DFT results

Formula  Space group  Case  Functional  Remark  Result  measured
Ge₂Si₇C  R3m, #160  -  LDA  -  formation energy 0.22 eV/atom  -
intermetallic TaW₃  Immm, #71  -  EAM (force field)  -  shear modulus (Hill average) 130.2 GPa; Young's modulus (Hill average) 337.2 GPa; Poisson's ratio (Hill average) 0.295; longitudinal speed of sound in a polycrystal 4.898 km/s; transverse speed of sound in a polycrystal 2.642 km/s; elastic Debye temperature 346.3 K  -
ordered Ba₀.₅Ca₀.₅SbN  P4̄m2, #115  -  MS-PBEl  -  formation energy -0.23 eV/atom  -
strontium zinc oxide (SrZnO₂)  R3̄m, #166  at 12 GPa  r²SCAN  -  volume 16.1 Å³/atom  SrZnO2 (Pnma) at ambient pressure: volume = 13.90 Å³/atom (diffraction)
Zn₃PCl₃  Pm, #6  -  HSE06  -  electron effective mass 0.29 m_e  -
Sc5FePo6  P-31m  -  PBEsol  not the ground state  volume 26.4 Å³/atom  -
intermetallic Ir₂RhCu  I4̄m2, #119  -  HSEsol  -  density of states within about 0.2 eV of the Fermi level 0.713 states/eV per atom; mean Fermi velocity 5.003 10⁵ m/s  -
intermetallic MgAg₂Al₂  C2/m, #12  -  HSE06  -  density of states within about 0.2 eV of the Fermi level 0.205 states/eV per atom  -
intermetallic Ba₂Bi₃  Immm, #71  +2% biaxial strain in the (001) plane  r²SCAN  -  volume 40.6 Å³/atom  unstrained Ba2Bi3 (Immm): volume = 38.43 Å³/atom (293 K, diffraction)
MgSeO₄  I4̄, #82  +0.75% biaxial strain in the (001) plane  r2SCAN+D4  -  mean electronic relative permittivity 2.104; long-wavelength refractive index (mean over directions) 1.451; birefringence (extraordinary less ordinary index) 0.002  -
ordered NaMgSb₀.₅P₀.₅  P4/nmm, #129  2 + 2 superlattice  LAK  -  electron effective mass 0.46 m_e  -
indium aluminum oxide (InAlO₃)  R3̄, #148  -  r2SCAN+D3(BJ)-ATM  -  volume 10.4 Å³/atom  -